HI3 in P21/m, at 1.5 GPa by HSE06+D3 -> a 5.667 Å, lattice parameter b 4.253 Å, unit-cell edge length c 11.56 Å, density 4.670 g/cm3, mean nearest-neighbour distance 2.143 Å, shortest I nearest-neighbour distance 1.621 Å
R-Nb₂O₅, (010) biaxial strain, ε = +2% by HSE06 -> a 13.09 Å, lattice parameter b 3.760 Å, unit-cell edge length c 4.046 Å, density 4.433 g/cm3, mean nearest-neighbour distance 1.839 Å, shortest O nearest-neighbour distance 1.754 Å [expt.: unstrained Nb2O5 (phase not stated): density 4.5 g/cm³]
VAg₃Sc₃Te₈ in R3̄m, rhombohedral, at a pressure of 1.5 GPa by PBEsol -> a 7.897 Å, unit-cell edge length c 21.31 Å, density 6.623 g/cm3, mean nearest-neighbour distance 2.826 Å, shortest Ag nearest-neighbour distance 2.907 Å, maximum distance from Ag to its first-shell neighbors 2.917 Å
Ba6ZrO8 in Fm-3m by HSE06 -> a 10.74 Å, density 5.585 g/cm3, mean nearest-neighbour distance 2.438 Å, shortest Zr nearest-neighbour distance 2.155 Å, maximum distance from Zr to its first-shell neighbors 2.155 Å
Ta5NbS8 in Pm by r2SCAN -> a 9.649 Å, lattice parameter b 3.341 Å, unit-cell edge length c 9.660 Å, density 7.718 g/cm3, mean nearest-neighbour distance 2.477 Å, β angle of the conventional unit cell 120.0 deg
PbSn₈ in I4/mmm, tetragonal by r2SCAN (remark: doubtful: the k-mesh, or the interpolation on it, may be too coarse) -> a 10.27 Å, unit-cell edge length c 4.743 Å
MgIn7La4Pt2Li2 in P1 by r2SCAN -> a 5.959 Å, lattice parameter b 8.836 Å, unit-cell edge length c 8.838 Å, density 7.676 g/cm3, mean nearest-neighbour distance 2.881 Å, shortest Li nearest-neighbour distance 2.773 Å
Na₂FeC₅N₆H₄O₃ in Pnnm, orthorhombic by PBEsol -> a 6.030 Å, lattice parameter b 12.17 Å, unit-cell edge length c 15.49 Å, density 1.742 g/cm3, mean nearest-neighbour distance 1.257 Å, shortest Na nearest-neighbour distance 2.456 Å [expt.: a = 6.207, b = 11.915, c = 15.583 Å (293 K, diffraction, on the paper's own axes), density 1.72 g/cm³ (directly measured density)]